When C4H4I2ZnN2 in C2/c, monoclinic is calculated with rVV10, the energy of formation is -0.2 eV/atom.

We ran r2SCAN+D3(BJ) on VPtSSe3 in P3m1, trigonal and found that its density is 7.085 g/cm³, its mean distance to the nearest neighbour is 2.468 Å, its lattice constant a is 3.589 Å, its lattice constant c is 10.82 Å and its mean distance from the V site to its 6 nearest neighbours is 2.478 Å.

We ran HSE on BaLaO6I in P312, trigonal (on the lattice of BaLuO6I) and found that its calculated band gap is 4.1 eV.

When Be2Br3I in Cm, monoclinic is calculated with PBEsol+D3(BJ), the volume is 26 Å³/atom.

When UCo2Ge2 in I4/mmm is calculated with OFR2 (remark: doubtful: the run may have ended in a false, metastable or unconverged electronic or spin state), the density of states within about 0.2 eV of the Fermi level is 0.879 states/eV per atom, the spin polarisation near the Fermi level is 10.25 % and the largest spin moment on one atom is 1.935 μB.

We ran r²SCAN on LiSe in Cmce and found that its mean electron mass is 0.57 m_e.

When SnGe2Br6 in C2/m, monoclinic is calculated with r2SCAN+rVV10, the onset of strong absorption (10 per μm) is 3.246 eV, the reflectance at 589 nm is 20.96 %, the refractive index at 589 nm is 2.689, the extinction coefficient at 589 nm is 0.001, the refractive index at 193 nm is 1.301 and the extinction coefficient at 193 nm is 2.270.

We ran GGA-PBEsol on Ba2AuP in R3m, rhombohedral (remark: doubtful) and found that its mean electronic relative permittivity is 11.29 and its long-wavelength refractive index (mean over directions) is 3.361.

We ran GGA-PBEsol on BeCu3Te4 in P-43m, cubic and found that its density of states within about 0.2 eV of the Fermi level is 0.581 states/eV per atom.

We ran LDA on FeCo6Ge in P-6m2, hexagonal and found that its energy of formation is 0.0 eV/atom.

When delta′-NbN in P63/mmc (+1.12% shear strain between [0001] and [1-100]) is calculated with r²SCAN, the calculated band gap is 0.0 eV. In the lab, unstrained NbN (Fm-3m) shows a band gap of 0 eV (a metal, no gap).

When Al6BAs7 in R3m, rhombohedral (+0.75% biaxial strain in the (0001) plane) is calculated with N12, the calculated band gap is 0.3 eV.